Computed values

We ran PBEsol, harmonic, on the crystal relaxed again in that on 211 MAX phase vanadium aluminium carbide (remark: without LO-TO splitting) and found that its highest zone-center phonon is 722 cm⁻¹.

When cubic Laves phase NbCr$_2$ is calculated with PBEsol, the volume is 13.5 Å³ per atom. In the lab, NbCr2 (Fd-3m) shows a volume of 14.13 Å³/atom (diffraction).

When monoclinic BGSe (Pc) is calculated with r²SCAN, the formation energy is -1.03 eV per atom.

When rock-salt ytterbium(II) sulfide is calculated with revPBE (remark: the same as without the splitting, since it is a metal in revPBE), the highest phonon at Γ with LO-TO splitting is 200 cm⁻¹. Experiment gives it a zone-centre LO phonon of 272 cm⁻¹ (300 K).

We ran AM05 on ScNi (Pm-3m) and found that its lattice constant a is 3.124 Å. In the lab, it shows a = 3.171 Å (polycrystal, X-ray diffraction).

When cubic Laves phase ytterbium dialuminide is calculated with optB86b-vdW, the lattice constant a is 7.821 Å. When it is measured, a = 7.877 Å (Cu2Mg type).

We ran r2SCAN+D3 on chalcopyrite CuGaS2 (I-42d) and found that its bulk modulus is 90 GPa. Measurements on CuGaS2 (I-42d) find a bulk modulus of 94 GPa (chalcopyrite).

We ran RPBE on spinel ZnCr2S4 (Fd-3m) and found that its spin moment of Cr is 2.69 μB.

When niobium iron antimonide half-Heusler is calculated with rVV10, the magnetic moment is 0.00 μB per atom.

We ran BEEF-vdW on tetragonal bismuth copper selenium oxide (P4/nmm) and found that its elastic constant C33 is 84.8 GPa, its elastic constant C44 is 19.4 GPa and its elastic constant C66 is 36.7 GPa.

We ran rev-vdW-DF2 on triclinic CuWO4 (P-1) and found that its volume is 11.3 Å³ per atom. In the lab, it shows a volume of 11.10 Å³/atom (diffraction).

When BeTe (F-43m) is calculated with vdW-DF2, the formation energy is -0.39 eV per atom.